{"formula": "Ga3Al2PAs4", "sg": "Cm", "case": "neutral oxygen interstitial defect (O(i)), supercell size: 30 atoms", "xc": "DFT (PBEsol)", "remark": "doubtful: it relaxed to a cell whose proportions differ from the given one's by over 8%", "computed largest eigenvalue gap in the neighborhood of the Fermi level [eV]": 0.980, "computed E_gap (HOMO-LUMO) [eV]": 0.980}
{"formula": "InGaPAs", "sg": "R3m", "case": "Al substituting for Ga, 1 in 7", "xc": "PBE0", "computed largest eigenvalue gap in the neighborhood of the Fermi level [eV]": 1.739, "computed E_gap (HOMO-LUMO) [eV]": 1.739}
{"formula": "WMoS2Se2", "sg": "P3m1", "case": "iodine substituting for sulfur (IS) (next to 3 W), biaxial ε_∥ = +1.5% on (0001), doping level 1/8", "xc": "WC", "computed largest eigenvalue gap in the neighborhood of the Fermi level [eV]": 0.501, "computed E_gap (HOMO-LUMO) [eV]": 0.000, "expt.": "WMoS2Se2 (alloy, P63/mmc): optical gap 1.74 eV (nanostructure, UV-Vis absorbance)"}
{"formula": "Ge2SiN4", "sg": "Pm", "case": "Al substituting for Ge (site 2 of 4), 1 in 8", "xc": "DFT (PBEsol)", "computed largest eigenvalue gap in the neighborhood of the Fermi level [eV]": 2.860, "computed E_gap (HOMO-LUMO) [eV]": 0.000}